PBE run on Hf4In2CN (P-3m1) finished: density of states within about 0.2 eV of the Fermi level = 0.348 states/eV per atom
PBE run on Ge (P63/mmc) finished: density of states within about 0.2 eV of the Fermi level = 0.468 states/eV per atom
PBE run on CoCu (Pmmn), fixed PtCu cell finished: density of states within about 0.2 eV of the Fermi level = 1.022 states/eV per atom, spin polarisation near the Fermi level = -67.77 %, largest spin moment on one atom = 1.805 μB
TPSS run on HfZr3C2Ge2 (Cmm2) finished: density of states within about 0.2 eV of the Fermi level = 0.781 states/eV per atom
LDA (VWN) run on RuCoGeSi (P4mm), fixed RuIrGeSi cell finished: density of states within about 0.2 eV of the Fermi level = 0.648 states/eV per atom, spin polarisation near the Fermi level = -16.08 %, largest spin moment on one atom = 0.402 μB
PBEsol run on GeBiGaS4 (I-4m2), under 1.5 GPa finished: density of states within about 0.2 eV of the Fermi level = 0.162 states/eV per atom
revTPSS run on PbZn2PSb (P4mm), under 3 GPa finished: density of states within about 0.2 eV of the Fermi level = 0.408 states/eV per atom
PBEsol run on InTe (Fm-3m) finished: density of states within about 0.2 eV of the Fermi level = 0.452 states/eV per atom, mean Fermi velocity = 10.27 10⁵ m/s
PBE run on Fe2P-type Pd2Ge, +4.5% biaxial (10-10) strain at constant perpendicular cell length finished: density of states within about 0.2 eV of the Fermi level = 0.267 states/eV per atom
r²SCAN run on NbTaC2 (P4/mmm) finished: density of states within about 0.2 eV of the Fermi level = 0.325 states/eV per atom, mean Fermi velocity = 8.837 10⁵ m/s
PBE run on SbTe (Fm-3m) finished: density of states within about 0.2 eV of the Fermi level = 0.643 states/eV per atom, mean Fermi velocity = 13.55 10⁵ m/s
AM05 run on LaVO3 (R-3c) finished: density of states within about 0.2 eV of the Fermi level = 0.571 states/eV per atom, spin polarisation near the Fermi level = 90.05 %, largest spin moment on one atom = 1.659 μB [measured: LaVO3 (distorted perovskite, Pnma): ordered moment 1.3 μB (for V, neutron scattering)]
PBE run on YFeSi (P4/nmm) finished: density of states within about 0.2 eV of the Fermi level = 0.909 states/eV per atom
PBE run on Ag7In3 (P3m1), +1.6% uniaxial strain along [0001] finished: density of states within about 0.2 eV of the Fermi level = 0.341 states/eV per atom
PBE run on PtPdNi2Ge4 (Pm), -2.4% equibiaxial strain in (001) finished: density of states within about 0.2 eV of the Fermi level = 0.298 states/eV per atom
LDA run on TaNbTi2Si4 (Pmmm), at 2.5 GPa finished: density of states within about 0.2 eV of the Fermi level = 0.552 states/eV per atom